First-principles data

r2SCAN meta-GGA predicts that Ca₂La₂Pd₂CuAg (Cm) has a mean atomic volume of 25 Å3/atom.
DFT (PBEsol) gives Zr₂GeC MAX phase an electronic density of states near the Fermi level (within about 0.2 eV) of 0.359 states/eV per atom, a VRH shear modulus G of 93.02 GPa, a Young's modulus (Voigt–Reuss–Hill average) of 232.7 GPa, an elastic constant C11 of 265.4 GPa, an elastic constant C12 of 87.83 GPa and an elastic constant C13 of 107.1 GPa.
HSE06 hybrid DFT predicts that Mg₃SnSi₂O₈ (C2/m) has a mean atomic volume of 12 Å3/atom.
DFT-LDA gives NaCl-type zinc telluride a Poisson's ratio (Voigt–Reuss–Hill average) of 0.318, a polycrystalline longitudinal sound velocity of 3.885 km s⁻¹, an isotropic aggregate VS of 2.009 km s⁻¹ and a Debye temperature derived from elastic moduli of 239.8 K. Measurements on ZnTe (F-43m) find a Poisson's ratio of 0.31, a longitudinal speed of sound of 3.8 km/s (298 K) and a Debye temperature of 223 K.
vdW-DF-cx gives TiWS₂Se₂ (P3̄m1) a mean atomic volume of 19 Å3/atom.
SevenNet-l3i5 (machine-learned potential) gives NpGa₃ (Pm3̄m) an enthalpy of formation of -0.2 eV/atom.
r2SCAN meta-GGA gives AuZn₅ (P4/mmm) a mean atomic volume of 15 Å3/atom.
PET-OMAD-S+D3(BJ) (machine-learned potential) gives C5H9NO6S (P-1) (-1.5% uniaxial strain along [001]) a mean atomic volume of 9 Å3/atom. When unstrained C5H9NO6S (P-1) is measured, the volume is 10.08 Å³/atom (295 K, diffraction).
DFT (PBEsol) gives strontium nitride (R3̄c) a mean atomic volume of 22 Å3/atom.
MACE-MPA-0 (machine-learned potential) predicts that Zr2NiPd (Pmc21) has a VRH shear modulus G of 33.16 GPa, a Young's modulus (Voigt–Reuss–Hill average) of 91.15 GPa, a Poisson's ratio (Voigt–Reuss–Hill average) of 0.374, a polycrystalline longitudinal sound velocity of 4.546 km s⁻¹, an isotropic aggregate VS of 2.037 km s⁻¹ and a Debye temperature derived from elastic moduli of 260.8 K.
DFT (PBEsol) predicts that WMn₂Ni (P4/mmm) has an enthalpy of formation of 0.0 eV/atom.
r2SCAN meta-GGA gives CdZrN₂ (P3m1) an elastic constant C13 of 93.48 GPa, an elastic constant C33 of 332.2 GPa, an elastic constant C44 of 25.48 GPa, a Poisson's ratio (Voigt–Reuss–Hill average) of 0.346, a polycrystalline longitudinal sound velocity of 6.067 km s⁻¹ and an isotropic aggregate VS of 2.947 km s⁻¹.
vdW-DF2 predicts that Sc5PdGa4 (P4/mmm) has a mean atomic volume of 20 Å3/atom.
r2SCAN meta-GGA gives Sn₈Ge₃C₅ (Pm) a ⟨d⟩ from the C site to its 4 NNs of 2.061 Å.
HSE06 hybrid DFT gives Pd₆MnNiS₈ (P2/m) ([100] axis strained uniaxially by -0.5%) a calculated bandgap of 0.0 eV.
DFT (PBEsol) predicts that Ni₅Si (Pmmn) (ferromagnetic (100) planes stacked antiferromagnetically) has a mean atomic volume of 10 Å3/atom.